Measurements on TiHfO4 (orthorhombic alpha-PbO2 type, disordered, Pbcn) find a formation enthalpy of -2034 kJ/mol (powder, 298 K, oxide-melt solution calorimetry with tabulated oxide enthalpies). When TiHfO4 (#88) is calculated with DFT-r2SCAN, the E_f is -3.57 eV per atom.

When In3Ir (#136) is calculated with r2SCAN+rVV10, the E_f is -0.25 eV per atom.